an optimally tuned hybrid with spin-orbit coupling predicts that LiBaSeF in P4/nmm has a calculated energy gap of 5.06 eV.

r²SCAN0 gives LiPF6 in R-3 a formation energy of -3.07 eV atom⁻¹. When LiPF6 (R-3) is measured, the formation enthalpy is -2296 kJ/mol (298.15 K).

r²SCANh predicts that Ra2AcTaO6 in R-3 has a calculated energy gap of 4.98 eV.

DFT-r2SCAN predicts that ordered Ba₀.₅Sr₀.₅F₂ in I4₁/amd has a ρ_calc of 4.64 g/cm3, a decomposition energy ΔE_d (compound minus competing phases) of 14 meV per atom and a cohesive energy per atom of 5.41 eV atom⁻¹.